At the DFT (r2SCAN) level, calcium pyroniobate in Cc shows a mean atomic volume of 12.9 A^3/atom. Measurements on Ca2Nb2O7 (Pna21) find a volume of 12.72 Å³/atom (diffraction).
At the GW (G0W0 from r²SCAN) level, Sr2GaTaO6 in I4/m shows a calculated VBM–CBM gap of 6.32 eV.
According to r²SCAN, of the electrons alone, at long wavelengths, β2-Na2ThF6 has a refractive index (RI) of 1.512 and an optical birefringence of 0.047.
According to r²SCAN+rVV10, LiTaN2 in P-6m2 has a formation enthalpy of -1.05 eV/atom.
According to DFT (r2SCAN), TiNb2CN2 in P-3m1 has a formation enthalpy of -1.24 eV/atom.
According to DFT (r2SCAN), thallium indium sulfide in R-3m has a calculated density of 6.56 g/cm3, an E_compound − E_competing phases of -18 meV atom⁻¹ and a cohesion energy of 3.30 eV/atom.
At the DFT (r2SCAN) level, Hg8Sb3O4F15 in P-1 shows a calculated density of 7.04 g/cm3, an E_compound − E_competing phases of 37 meV atom⁻¹ and a cohesion energy of 2.88 eV/atom.
At the r²SCAN, for the best-conducting or the mean polarisation level, Mg4Hg2In2Te in I4/mmm shows a ħω_p of the lowest plasmon (most conductive polarisation or polarisation average) of 12.30 eV.
At the the Bethe-Salpeter equation for an X-ray absorption spectrum (on r²SCAN's bands) level, PClF2 in P21/m shows a BSE-calculated cross-section σ at the first peak of the phosphorus K-edge NEXAFS spectrum of 1.222 Mb.
According to hybrid DFT (HSE06), InTiTaO6 in P21/c has a mean atomic volume of 11.4 A^3/atom.
At the hybrid DFT (HSE06) level, YCr2Se4 in C2/m shows a net spin moment of 1.00 Bohr magnetons per atom.
According to phonons alone in r²SCAN, at 300 K, Li2PdPtH2 in Cmmm has an electronic mean free path ℓ at T = 300 K calculated with r²SCAN of 25.3 nm.